DFT results

| Formula | Symmetry | System | lab value | Method | Remark | Result |
|---|---|---|---|---|---|---|
| Ga$_{2}$AlN$_{3}$ | No. 156 | +1.2% biaxial strain in the (10-10) plane | - | DFT (PBE) | - | volume per atom 11.6 A^3/atom |
| SbTaC$_{2}$ | No. 160 | - | - | DFT-LDA | - | E$_{form}$ 0.68 eV/atom |
| MnV2P4O14 | P-1 | - | - | PBE+U | - | a-axis lattice constant 4.876 angstrom; b lattice parameter 7.027 angstrom; c 7.897 angstrom |
| PbZnTe$_{2}$ | No. 140 | - | - | DFT-LDA | doubtful: it includes the strain energy of another functional's geometry | E$_{form}$ 0.12 eV/atom |
| ordered Cd$_{0.5}$Zn$_{0.5}$O | No. 156 | - | - | SevenNet-0+D3(BJ) (machine-learned potential) | - | E$_{form}$ -1.22 eV/atom |
| ordered In$_{2}$S$_{1.5}$Te$_{1.5}$ | No. 160 | - | - | PBE+D3(BJ) | - | density 6.005 g/cm^3; average nearest-neighbour interatomic distance 2.793 angstrom; a-axis lattice constant 3.968 angstrom; c 57.07 angstrom; ⟨d⟩ from the In site to its 6 NNs 2.821 angstrom |
| SiCO4 | P21 | +2.4% biaxial strain in the (001) plane | - | DFT (PBEsol) | - | a-axis lattice constant 4.585 angstrom; b lattice parameter 4.371 angstrom; c 6.146 angstrom; density 2.806 g/cm^3; average nearest-neighbour interatomic distance 1.455 angstrom; minimum distance from O to its nearest neighbors 1.371 angstrom |
| ZrSnSe$_{4}$ | - | two-dimensional structure, +1.5% biaxial strain in its plane | - | revPBE | - | strain energy per atom 3.984 meV/atom; average in-plane stress (tensile positive) 0.953 N/m |
| AgCrP2Se6 | - | sheet | - | WC | - | electron affinity 4.48 eV |
| Sr$_{2}$MgReO$_{6}$ | No. 225 | at 5 GPa | Sr2MgReO6 (I4/mmm) at ambient pressure: volume = 12.30 Å³/atom (diffraction) | PET-OMat-S (machine-learned potential) | - | volume per atom 12.2 A^3/atom |
| Si2CN | R-3m | - | - | DFT-LDA | - | E$_{form}$ 0.07 eV/atom |
| Fe$_{2}$MnPdNi$_{4}$ | No. 47 | - | - | PET-OMat-S (machine-learned potential) | not the ground state | wavenumber of the lowest-lying optical phonon at the Brillouin zone centre (negative if imaginary) 106.3 cm-1 |